Calculated properties

| Compound | Symmetry | Case | measured | Method | Remark | Result |
|---|---|---|---|---|---|---|
| Ba2IrO3 | Immm, #71 | (100) face, film thickness 7.7 Å | - | BEEF-vdW | doubtful: it includes the strain energy of another functional's geometry | surface energy 1.0 J/m² |
| W4Mo5 | I4/mmm, #139 | (110) face, film thickness 6.7 Å | - | DFT (LDA) | - | density of states within about 0.2 eV of the Fermi level 0.912 states/eV per atom |
| Hf4AlP | I422, #97 | (100) face, film thickness 16.3 Å | - | r2SCAN+SOC | - | work function 3.2 eV |
| Cs2MgZnAg2S4 | C222, #21 | - | - | optB88-vdW | - | formation energy -1.1 eV per atom |
| In2PBi | I-42d, #122 | (110) face, film thickness 6.7 Å | - | DFT-PBEsol | - | electron affinity 4.5 eV |
| Ba3InSb2O9 | P-3m1 | neutral Sb vacancy, 45-atom cell | - | DFT-PBEsol | - | density of states within about 0.4 eV of the Fermi level 0.557 states/eV per atom |
| Sc2InAlN4 | Cmmm | neutral N vacancy (next to 2 Al, 2 In and 2 Sc), 48-atom cell | - | DFT (r2SCAN) | - | computed widest gap near the Fermi level 1.170 eV; computed gap between filled and empty levels 0.000 eV |
| BaLaAl2O6 | Fm-3m | Sc substituting for La, 1 in 4 | - | optB86b-vdW | - | density of states within about 0.4 eV of the Fermi level 0.628 states/eV per atom |
| ScNi2Sb | Fm-3m, #225 | (110) face, film thickness 8.7 Å | - | DFT-PBEsol | - | work function 3.8 eV |
| Ti5SeS3 | Cm, #8 | - | - | DFT (r2SCAN) | - | volume 17 Å³ per atom |
| YSc2Pd4In | R-3m, #166 | (10-10) face, film thickness 6.7 Å | - | MS-PBEl | - | work function 3.3 eV |
| Ag4In5 | C2/m, #12 | Zn atom occupying an In lattice site (10-fold site), 1/15 substitution | - | hybrid DFT (HSE06) | - | density of states within about 0.4 eV of the Fermi level 0.263 states/eV per atom |
| SnGe2Se2Te | Cmc2_1, #36 | (110) face, film thickness 11.4 Å | - | N12-SX | - | ionization energy 4.6 eV |
| awaruite (FeNi3) | - | - | ordered moment = 2.75 μB (for Fe, neutron diffraction) | DFT-PBEsol | - | density of states within about 0.4 eV of the Fermi level 0.887 states/eV per atom; spin polarisation near the Fermi level -60.38 %; shear modulus (Hill average) 107.2 GPa; Young's modulus (Hill average) 277.2 GPa; largest spin moment on one atom 2.828 μB; Poisson's ratio (Hill average) 0.293 |
| Zr4InSiC2 | P-6m2, #187 | (11-20) face, film thickness 8.3 Å | - | PET-OMat-S (machine-learned potential) | - | surface energy 1.7 J/m² |
| CsRbH2Cl4 | I422, #97 | (100) face, film thickness 14.3 Å | - | DFT-PBEsol | - | ionization energy 7.1 eV |
| Ca2AuGa | P4/mmm, #123 | - | - | revTPSS | - | density of states within about 0.4 eV of the Fermi level 0.565 states/eV per atom |
| BaHfAs2 | P6_3/mmc, #194 | neutral Hf-site vacancy, 32 atoms/cell | - | DFT (r2SCAN) | - | density of states within about 0.4 eV of the Fermi level 0.316 states/eV per atom |
| CaTl2Br4 | C2/m, #12 | (100) face, film thickness 6.1 Å | - | r2SCAN+SOC | doubtful: it includes the strain energy of another functional's geometry | surface energy 0.1 J/m² |
| Fe6GaGe | Fm-3m, #225 | - | - | LAK | doubtful: it includes the strain energy of another functional's geometry | energy of mixing from Fe3Ge and Fe3Ga in the Pm-3m structure -0.261 meV/atom |
| Si8Ge3C3Sn2 | Pm, #6 | - | - | PET-OMat-S (machine-learned potential) | - | volume 18 Å³ per atom |
| Al2SeSTe | Cc, #9 | - | - | HSE12 | - | onset of strong absorption (10 per μm) 3.949 eV; reflectance at 589 nm 17.14 %; refractive index at 589 nm 2.413; extinction coefficient at 589 nm 0.000; refractive index at 193 nm 2.767; extinction coefficient at 193 nm 1.950 |
| BaAlInPo4 | I222, #23 | - | - | DFT (r2SCAN) | - | density 6.653 g/cm³; mean distance to the nearest neighbour 2.907 Å; lattice constant a 7.115 Å; lattice constant b 8.748 Å; lattice constant c 8.942 Å; mean distance from Al to its 4 nearest neighbours 2.744 Å |
| Ba3Ag8 | Immm, #71 | - | - | hybrid DFT (HSE06) | - | density of states within about 0.4 eV of the Fermi level 0.332 states/eV per atom |
| La5Ir2Zn5 | C2/m, #12 | (100) face, film thickness 17.2 Å | - | hybrid DFT (HSE06) | doubtful: it includes the strain energy of another functional's geometry | surface energy 0.9 J/m² |
| NbW2Ge2Si4 | I4mm, #107 | - | - | DFT-PBEsol | - | computed band gap 0.0 eV |
| Ta3B2 | P4/mbm, #127 | Fe atom occupying a Ta lattice site (12-fold site), 1/18 substitution | - | DFT-PBEsol | - | substitution energy 0.5 eV |
| Ag2InGaSeTe3 | P1, #1 | - | - | DFT-PBEsol | - | shear modulus (Hill average) 16.03 GPa; Young's modulus (Hill average) 43.35 GPa; highest zone-centre vibration of the computed cell 216.9 cm⁻¹; energy of mixing from Ag2Ga2SeTe3 and Ag2In2SeTe3 in the C2 structure 1.375 meV/atom; Poisson's ratio (Hill average) 0.352; longitudinal speed of sound in a polycrystal 3.424 km/s |
| Na2ZrGe2O7 | P-1 | S substituting for O (site 4 of 7), 1 in 14 | - | hybrid DFT (HSE06) | - | substitution energy 2.4 eV |
| Ti5VGa6 | Immm, #71 | (001) face, film thickness 17.5 Å | - | hybrid DFT (HSE06) | - | work function 4.1 eV |
| La2Bi2O4IBr3 | I4mm, #107 | - | - | rev-vdW-DF2 | - | onset of strong absorption (10 per μm) 3.396 eV; reflectance at 589 nm 21.73 %; refractive index at 589 nm 2.747; extinction coefficient at 589 nm 0.004; refractive index at 193 nm 1.748; extinction coefficient at 193 nm 1.653 |
| Rb2Ba3Cu2Sb2S10 | C2/m | neutral H interstitial, 38-atom cell, from the pure elements | - | r2SCAN+D3(BJ)-ATM | doubtful: it includes the strain energy of another functional's geometry | formation energy 0.6 eV |